formula & symmetry & case & theory & remark & result & measured \\
\hline
AuCuSnBi & P3m1 & Ga substituting for Sn, 1 in 9 & GGA-PBE & - & lattice constant a 4.427 Å; lattice constant c 5.366 Å; mean distance from the doped site to its 6 nearest neighbours 2.782 Å; change in volume per atom -0.763 % & - \\
Ni6Co & C2/m & - & GGA-PBEsol & - & density of states within about 0.2 eV of the Fermi level 1.336 states/eV per atom; spin polarisation near the Fermi level -76.05 %; largest spin moment on one atom 1.711 μB & - \\
Zr2NbC2N & P-3m1 & Mo substituting for Nb, 1 in 4 & GGA-PBEsol & - & density of states within about 0.4 eV of the Fermi level 0.271 states/eV per atom & - \\
CuAg & - & (001) slab, about 9 Å thick, with Ni for the outermost Ag & LDA & - & work function 4.69 eV & - \\
MgCoF4 & Cmmm & (010) surface, 6.6 Å film & PBE+U & - & ionization energy 7.32 eV & - \\
NaBiS2 (sodium bismuth sulfide) & R-3m & (11-20) facet, 6.1 Å film & revPBE & - & calculated band gap 0.62 eV & NaBiS2 (alloy, Fm-3m): band gap = 1.4 eV (nanostructure, optical absorption) \\
phenacite-type germanium nitride & - & - & r²SCAN & - & volume 12.3 Å³/atom & - \\
ordered MoAs0.5P0.5 & Pmn2_1 & - & LDA & - & density of states within about 0.2 eV of the Fermi level 0.579 states/eV per atom & - \\
VTiS2Se2 & - & nanosheet & GGA-PBEsol & - & net magnetic moment 0.09 μB/atom & - \\
Ge2Si & Pmn2_1 & neutral silicon-on-germanium antisite defect (SiGe) (next to 4 Ge), 24-atom cell, Ge-rich & GGA-PBE & doubtful & formation energy -0.05 eV & - \\
PbBr2 & P63mc & - & rev-vdW-DF2 & - & lattice constant a 4.421 Å; lattice constant c 12.54 Å; density 5.740 g/cm³; mean distance to the nearest neighbour 3.058 Å; mean spacing of the layers 6.272 Å & PbBr2 (Pnma): density = 6.667 g/cm³ \\
Ga5InAs6(010) surface & Cm & 18.2 Å film & PBE0@PBE & - & electron affinity 3.61 eV & - \\
InYBa2Se5 & Cmc2_1 & - & r²SCAN & - & formation energy -1.93 eV/atom & - \\
NbTi2Zr2N5 & Immm & - & PET-OMAD-S (machine-learned potential) & - & formation energy -1.77 eV/atom & - \\
B3P2N & Cmc2_1 & - & r²SCAN+D4 & - & hole mass (harmonic mean over directions) 0.517 m_e; highest zone-centre vibration of the computed cell 947.0 cm⁻¹; energy of mixing from BN and BP in the P63mc structure 302.5 meV/atom & - \\
In3AlP2As2 & Pmm2 & Si substituting for P (next to 4 In), 1 in 8 & LDA & - & calculated widest gap near the Fermi level 0.289 eV; calculated gap between filled and empty levels 0.000 eV & - \\
AlGaN2 & P3m1 & (11-20) surface, 4.7 Å film & GGA-PBE & - & calculated smallest direct gap 1.657 eV & - \\
In3Ga2As5 & Imm2 & - & PET-OMAD-S+D3(BJ) (machine-learned potential) & - & formation energy -0.17 eV/atom & - \\
LiBi & P4/mmm & (110) surface, 4.7 Å film & AM05 & doubtful & surface energy 0.47 J/m2 & - \\
AgAlTe2 & I-42d & (110) surface, 11.0 Å film & PBEsol+D3(BJ) & doubtful: it includes the strain energy of another functional's geometry & surface energy 0.60 J/m2 & - \\
ordered Zr0.5Ti0.5Si(100) surface & Pmn2_1 & 7.5 Å film & LDA & - & work function 3.98 eV & - \\
HfTi2CN2 & Imm2 & tin-for-titanium substitution (SnTi) (site 1 of 2), 1 in 10 & r²SCAN & - & density of states within about 0.4 eV of the Fermi level 0.325 states/eV per atom & - \\
Nb2AsPO10 & P-4m2 & - & GGA-PBE & - & mean electron effective mass 1.50 m_e & - \\
ordered Hf0.2Ti0.8N(001) surface & Immm & 22.9 Å film & GGA-PBE & - & work function 3.02 eV & - \\
NbTa2Si6(001) surface & C222 & 19.8 Å film & r²SCAN & - & work function 4.21 eV & - \\
CdMgSSe & P3m1 & In substituting for Cd, 1 in 9 & HSE & - & calculated widest gap near the Fermi level 1.947 eV; calculated gap between filled and empty levels 0.000 eV & - \\
Co3Ru & P63/mmc & (0001) surface, 4.0 Å film & SevenNet-0 (machine-learned potential) & - & surface energy 1.78 J/m2 & - \\
Al2Cu3(001) surface & C2/m & 10.3 Å film & r²SCAN & - & density of states within about 0.2 eV of the Fermi level 0.299 states/eV per atom & - \\
NiCoGeSi(010) surface & Pmc2_1 & 5.8 Å film & r²SCAN & - & density of states within about 0.2 eV of the Fermi level 0.434 states/eV per atom & - \\
InAlO3 & R32 & neutral F interstitial, 40-atom cell, from the pure elements & LDA & doubtful: it includes the strain energy of another functional's geometry & formation energy 0.19 eV & - \\
MgZnO2 & - & (001) film, about 9 Å thick ({100} on the underlying cubic axes) & PBEsol+D3(BJ) & - & ionization energy 4.67 eV & - \\
CaBGeP(100) surface & P4/nmm & 4.0 Å film & GGA-PBEsol & - & mean distance to the nearest neighbour 2.137 Å; distance between the film's outermost nuclei 2.338 Å; shortest distance between two atoms 1.832 Å & - \\